First-principles data

Task: estimate the the single-layer tool (HSE06, on r2SCAN+rVV10's structure) result for Ca₄Ag₄Bi₄Ge₄O₃H₃Se₁₄Cl (space group P2₁/m, monoclinic).
Answer: HSE06 band gap of the free-standing monolayer 1.13 eV

Task: estimate the r2SCAN meta-GGA result for a (1 1 0)-oriented surface of TiO₂ (space group Fd3̄m, cubic).
Answer: valence band maximum below the vacuum level 7.76 eV
Measurements on TiO2 (P42/mnm) find an ionisation energy of 7.67 eV (single crystal, (110) face, UPS work function plus XPS valence-band edge).

Q: What does r2SCAN+rVV10 give for Sb₁₁S₁₈ (space group P1, triclinic)?
A: The E_f is -0.22 eV atom⁻¹.

Task: estimate the r2SCAN meta-GGA result for the (001) surface of Ni3Rh2AgGa4Bi (space group P4/nmm) (no spin).
Answer: γ_surf 0.37 J m⁻²

Task: estimate the the study of doping limits (r2SCAN+rVV10, against HSE06's band edges) result for Zn₂SbN₃ (space group Imm2, orthorhombic).
Answer: p-type Fermi-level pinning energy above the valence-band maximum 0.56 eV and n-type pinning energy below the CBM -1.11 eV

Task: estimate the r2SCAN+rVV10 result for NaPtAsS2 (space group P21).
Answer: volume 21.5 Å³ per atom

Task: estimate the r2SCAN meta-GGA result for AlCu₁₄Sc (space group P4/mmm, tetragonal).
Answer: magnetization M 0.00 μB per atom

Q: What does r2SCAN meta-GGA give for a (2 0 1)-oriented surface of Mo₇Hf (space group C2/m, monoclinic)?
A: The γ_surf is 2.82 J m⁻².